DFT results

Q: What does PBE+D3(BJ) give for BiSb3SeTe5 (space group R3m)?
A: The cell length a is 4.261 Å, the c-axis lattice parameter is 59.21 Å, the volumetric mass density is 6.910 g/cm^3, the mean nearest-neighbour (NN) spacing is 3.011 Å, the shortest bond length from Sb to its first coordination sphere is 2.852 Å and the maximum first-shell Sb–neighbour separation r_max is 3.167 Å.

Task: estimate the HSE03 result for In3AlP4 (space group P3m1).
Answer: computed lowest direct bandgap 1.557 eV
In experiments on In3AlP4 (alloy, P63mc), the band gap is 2.05 eV (nanostructure, 300 K, cathodoluminescence).

Q: What does GGA-PBE give for NbSb2 (space group C2/m) (-2.4% biaxial strain in the (010) plane)?
A: The computed bandgap is 0.00 eV.

Q: What does RPBE give for SnGeSiCO8 (space group Imm2)?
A: The effective mass of electrons is 0.39 mₑ.

Q: What does DFT-LDA give for a nanosheet of GeSSe?
A: The mean nearest-neighbour (NN) spacing is 2.428 Å, the thickness between the outermost atoms is 3.055 Å, the cell length a is 3.447 Å, the unit-cell parameter b is 17.95 Å and the average Ge-site bond length (6 nearest neighbors) is 2.461 Å.

Q: What does revPBE give for Co3Pt3Ni2 (space group R3m)?
A: The computed bandgap is 0.00 eV.

Task: estimate the Stillinger-Weber (force field) result for Cd6SSe2Te3 (space group P3m1) (remark: without LO-TO splitting).
Answer: highest phonon wavenumber at q = 0 (without LO–TO splitting) 340 cm^-1

Task: estimate the GGA-PBEsol result for Si2GeO6 (space group C222) (-0.8% biaxial strain in the (001) plane).
Answer: maximum first-shell Ge–neighbour separation r_max 1.729 Å and strain along the (001) plane normal 0.994 %

Task: estimate the SCAN result for Ni3Pd (space group P-6m2).
Answer: magnetization M 0.67 μB/atom
Experimentally, Ni0.75Pd0.25 (alloy, Fm-3m) has a saturation moment per atom of 0.59 μB.

Q: What does SCAN give for PtCrO2 (space group C2/m)?
A: The magnetization M is 0.00 μB/atom.

Task: estimate the GGA-PBEsol result for Ta3WVC5 (space group Imm2).
Answer: maximum first-shell C–neighbour separation r_max 2.221 Å

Task: estimate the MACE-MPA-0 (machine-learned potential) result for Cr3FeSi4 (space group R3) (+3.6% biaxial strain in the (0001) plane, other dimensions held).
Answer: E(ε) − E(0) 40.42 meV/atom and avg. in-plane stress (+ = tension) 13.74 GPa

Q: What does GGA-PBE give for a nanosheet of MoSe2?
A: The cell length a is 3.318 Å, the mean nearest-neighbour (NN) spacing is 2.541 Å, the thickness between the outermost atoms is 3.339 Å, the shortest bond length from Se to its first coordination sphere is 2.541 Å and the maximum first-shell Se–neighbour separation r_max is 2.541 Å.

Q: What does r²SCAN give for B2 CoSi?
A: The ΔE_f is -0.35 eV per atom.
When CoSi (P213) is measured, the formation enthalpy is -94.59 kJ/mol, or -0.4902 eV/atom (298 K, Knudsen effusion mass spectrometry).

Q: What does GGA-PBE give for NbV2O6 (space group P-3m1) (remark: doubtful: the average over energy may be far from the value at the Fermi level itself, and can even change the other way)?
A: The density of electronic states g(E) within roughly 0.2 eV on either side of the Fermi level is 0.572 states/eV per atom.

Task: estimate the GGA-PBE result for TaZr2GeO8 (space group P-4m2) (remark: doubtful).
Answer: density of electronic states g(E) within roughly 0.4 eV on either side of the Fermi level 0.201 states/eV per atom